| Compound | Space group | Case | Functional | Remark | Result | experiment |
|---|---|---|---|---|---|---|
| Na₂FBr | Pmmn, No. 59 | - | DFT (PBE) | - | lattice parameter along the a axis 3.681 Å; b lattice parameter 5.684 Å; cell parameter along the c axis 7.748 Å; D_calc 2.968 g/cm³; average nearest-neighbor distance 2.508 Å; d_min(Na–first shell) 2.340 Å | - |
| TaAl₂ | Fm-3m, No. 225 | - | EAM (force field) | - | minimum optical phonon frequency ω_min at the Γ point (imaginary modes negative) 174.2 1/cm | - |
| CsMgF3 | Pm-3m | -3% uniaxial strain along [111] | DFT (PBEsol) | - | lattice parameter along the a axis 4.159 Å; D_calc 4.949 g/cm³; average nearest-neighbor distance 2.245 Å; d_min(Mg–first shell) 2.080 Å; maximum first-shell Mg–neighbour separation r_max 2.080 Å; average strain perpendicular to the loading direction 0.682 % | - |
| BaAs₂ | P6/mmm, No. 191 | - | PET-MAD-S 1.6 (machine-learned potential) | - | cell volume per atom 28.6 A^3/atom | BaAs2 (Pc): volume 28.99 Å³/atom (diffraction) |
| anatase-type ZrO₂ | I4₁/amd, No. 141 | -3% biaxial strain in (110), no Poisson relaxation | DFT (PBEsol) | - | electron effective mass 0.56 mₑ | - |
| TiTaRu2 | Fm-3m | - | revPBE | - | calculated band gap 0.00 eV | - |
| WMoS3Se | - | sheet, +1.6% uniaxial strain in its plane, at right angles to a shortest lattice vector, other dimensions held | DFT (PBEsol) | doubtful | EA 4.18 eV | - |
| HfSn₃Se₈ | Cmmm, No. 65 | - | MACE-MPA-0 (machine-learned potential) | - | cell volume per atom 26.8 A^3/atom | - |
| K2SnBrClI4 | I4mm | - | r²SCAN+D3(BJ) | - | hole effective mass (harmonic mean over directions) 0.822 mₑ | - |
| Na₃PaF₈ | I4/mmm, No. 139 | under uniaxial strain of -1.2% in the [001] direction | SevenNet-l3i5 (machine-learned potential) | - | cell volume per atom 13.9 A^3/atom | unstrained Na3PaF8 (I4/mmm): volume 13.79 Å³/atom (diffraction) |
| LiMg6MnO8 | P4/mmm | - | HSE06 hybrid DFT | - | largest local spin magnetic moment μ_spin 3.345 μB | - |
| In₃Ga₂AlAsN₅ | P3m1, No. 156 | at a pressure of 2 GPa | PET-OMAD-S+D3(BJ) (machine-learned potential) | - | cell volume per atom 14.4 A^3/atom | - |
| Ru3NiSi8 | Pmmm | on the lattice of Co3NiSi8 | DFT (PBEsol) | - | average nearest-neighbor distance 2.265 Å; average nearest-neighbor distance at the 8-coordinate Ru site 2.337 Å | - |
| Cd₂PCl | - | two-dimensional (2D) nanosheet, uniaxial strain of +0.8% in the sheet plane, transverse to the shortest primitive vector | PBE+D3 | - | strain-induced change in total energy 0.254 meV per atom; uniaxial stress as force per unit width (positive for tension) 0.250 N/m | - |
| NbP | Fm-3m, No. 225 | - | DFT (PBEsol) | - | cell volume per atom 16.0 A^3/atom | - |
| LuBiO3 | I4/mcm | - | WC | - | mean density of states in a window of roughly ±0.2 eV centred on EF 0.151 states/eV per atom | - |